{"compound": "SrCu2O2", "space_group": "I41/amd", "system": "+1% uniaxial strain along [001]", "method": "r²SCAN", "mean transverse strain [%]": -0.484}
{"compound": "HgGeS", "space_group": "P3m1", "method": "BEEF-vdW", "bulk modulus [GPa]": 12}
{"compound": "antiperovskite Co₃MgC", "method": "HSE", "remark": "doubtful: the cells may be in different spin or electronic states, so their differences needn't come from the stated change", "density of states within about 0.4 eV of the Fermi level [states/eV per atom]": 0.490}
{"compound": "NbAl", "space_group": "P6₃/mmc", "method": "r²SCAN", "density [g/cm³]": 5.786, "mean distance to the nearest neighbour [Å]": 2.866, "lattice constant a [Å]": 2.930, "lattice constant c [Å]": 9.257, "mean distance from the Nb site to its 12 nearest neighbours [Å]": 2.898}
{"compound": "V₅Al", "space_group": "Cmmm", "method": "r²SCAN", "volume [Å³ per atom]": 13.6}
{"compound": "tetragonal yttrium oxyfluoride", "space_group": "P4/nmm", "method": "TPSS", "theoretical smallest direct gap [eV]": 5.604, "experimental value": "YOF (R-3m): band gap = 7.2 eV (powder)"}
{"compound": "TiCoGe", "space_group": "P63/mmc", "method": "HSE", "remark": "doubtful: a missing or small moment may come from starting with too little spin, or none", "energy of formation [eV per atom]": -0.38}
{"compound": "Y2RuCo3", "space_group": "R-3m", "system": "on the lattice of Sc2RuCo3", "method": "GGA-PBEsol", "remark": "without LO-TO splitting", "top optical phonon [cm⁻¹]": 330}